At the PBEsol level, yttrium lutetium oxide (YLuO3) (No. 164) shows a cell volume per atom of 12.7 Å^3/atom.
According to SevenNet-l3i5 (machine-learned potential), YInN2 (I41/amd) has a cell volume per atom of 14.0 Å^3/atom.
According to PBE, samarium aluminum germanide (SmAlGe) (No. 109) has a cell volume per atom of 23.0 Å^3/atom.
According to PBEsol, intermetallic Ni3Fe (No. 166) (at 3 GPa) has a cell volume per atom of 10.4 Å^3/atom. Experiment gives Ni3Fe (Pm-3m) at ambient pressure a volume of 11.14 Å³/atom (diffraction).
At the PET-OMAD-S (machine-learned potential) level, Hf5Zr2N7 (C2/m) shows a cell volume per atom of 11.5 Å^3/atom.
According to PBE+U, rubidium gadolinium silver iodide (Rb2GdAgI6) (No. 225) has a cell volume per atom of 45.2 Å^3/atom.
According to PBE, Cd3Pr (R-3m) (+2% biaxial strain in the (0001) plane) has a cell volume per atom of 25.8 Å^3/atom.
According to r2SCAN+D3(BJ), WMo3S2Se6 (No. 8) has a cell volume per atom of 19.9 Å^3/atom.
At the MACE-MPA-0 (machine-learned potential) level, CuTaS3 (Pnma) (+1% biaxial strain in the (001) plane) shows a cell volume per atom of 20.9 Å^3/atom. In the lab, unstrained CuTaS3 (Pnma) shows a volume of 19.80 Å³/atom (diffraction).
At the PET-OMAD-S (machine-learned potential) level, LiBaLaTeO6 (No. 216) shows a cell volume per atom of 13.2 Å^3/atom.
According to r²SCAN, hcp La (+1.6% biaxial strain in the (0001) plane) has a cell volume per atom of 38.9 Å^3/atom. Experiment gives unstrained La (Fm-3m) a volume of 37.03 Å³/atom (diffraction).
According to PW91, scheelite-type LuVO4 has a cell volume per atom of 11.6 Å^3/atom. In experiments on LuVO4 (I41/amd), the volume is 12.80 Å³/atom (298 K, diffraction).
At the rigid-ion Morse (force field) level, MgZnO2 (R-3m) (-1.6% biaxial strain in the (0001) plane) shows a cell volume per atom of 9.1 Å^3/atom.
At the rev-vdW-DF2 level, WMo3Se4Te4 (No. 187) (-1% biaxial strain in the (0001) plane) shows a cell volume per atom of 22.5 Å^3/atom.
According to MACE-MPA-0 (machine-learned potential), Hf2ZrTi2N5 (R-3m) (-0.75% uniaxial strain along [0001]) has a cell volume per atom of 10.9 Å^3/atom.
At the PBE+U level, LiMnBO3 (No. 174) shows a cell volume per atom of 10.4 Å^3/atom. As measured, it has a volume of 10.11 Å³/atom (diffraction).